| crystal | symmetry | system | theory | remark | result | observed |
|---|---|---|---|---|---|---|
| Fe | - | (0001) film, about 10 Å thick, with Ni for the outermost Fe | DFT (PBE) | doubtful | work function Φ 4.9 eV | - |
| CrSiTe3 | R-3 | neutral Si-on-Te antisite defect (Si_Te), relative to the pure elements, supercell of 30 atoms | SevenNet-0 (machine-learned potential) | doubtful: it includes the strain energy of another functional's geometry | ΔE_f 1.7 eV | - |
| PtInGa | F-43m | Sn substituting for Ga, 1 in 8 | PET-MAD-S 1.6 (machine-learned potential) | - | energy of substitution 0.1 eV | - |
| MgAl2O4 | Imma | Si atom occupying an Al lattice site (Si_Al) (6-fold site), 1 of 8 replaced | MACE-MPA-0 (machine-learned potential) | - | energy of substitution 2.9 eV | - |
| WSSe | R3m | 2D form, 1-layer slab | HSE06@PBE | - | computed band gap 2.4 eV | WSSe (R3m): optical gap = 1.84 eV (film, 1 layer, photoluminescence band centre) |
| beta-Si3N4 | P63/m | (0001) surface, 5.8 Å film | BLYP | - | computed minimum direct band gap 2.306 eV | bulk Si3N4 (Fd-3m): band gap = 5.05 eV |
| TiCuAl | P3m1 | (11-20)-oriented surface, 4.2 Å slab | DFT (PBE) | - | work function Φ 4.0 eV | - |
| Ni2SiGe | Pmc21 | - | DFT (PBEsol) | doubtful: it includes the strain energy of another functional's geometry | excess enthalpy over a mechanical mixture of Pnma NiGe and Pnma NiSi 16.24 meV atom⁻¹ | - |
| LiCuS | P42/mmc | (101)-oriented surface, 6.4 Å slab | r2SCAN meta-GGA | - | VBM depth below vacuum 3.6 eV | - |
| In2GaP3 | P3m1 | neutral vacancy on the P sublattice (V_P) (next to 1 Ga and 3 In), 24-atom supercell under +0.5% (0001) biaxial strain ({111} of the parent cubic lattice), pure-element chemical potentials | MACE-MPA-0 (machine-learned potential) | - | ΔE_f 1.7 eV | - |
| Si3CGe2 | P3m1 | neutral interstitial Si (Si_i), supercell of 24 atoms | DFT (PBE) | - | electronic density of states near the Fermi level (within about 0.4 eV) 0.203 states/eV per atom | - |
| BAl3P4 | Cc | - | DFT-LDA | - | formation energy per atom -0.4 eV atom⁻¹ | - |
| ZnSiO3 | R32 | Al atom occupying a Si lattice site (Al_Si), 1 of 8 replaced | DFT (PBEsol) | doubtful | total spin magnetic moment of the cell 0.171 μB; highest spin moment of any atom 0.014 μB | - |
| Sn2GeSeTe2 | P3m1 | Bi atom occupying a Te lattice site (Bi_Te) (6-fold site), 1 of 8 replaced | PET-OMAD-S (machine-learned potential) | - | energy of substitution 0.9 eV | - |
| dhcp Al | - | (10-10)-oriented surface, 9.9 Å slab | r2SCAN meta-GGA | doubtful | electronic density of states near the Fermi level (within about 0.2 eV) 0.491 states/eV per atom | - |
| NbMo2 | - | (10-10) film, about 12 Å thick ({211} on the underlying cubic axes), with Re for the outermost Mo | r2SCAN meta-GGA | doubtful | electronic density of states near the Fermi level (within about 0.2 eV) 0.721 states/eV per atom | - |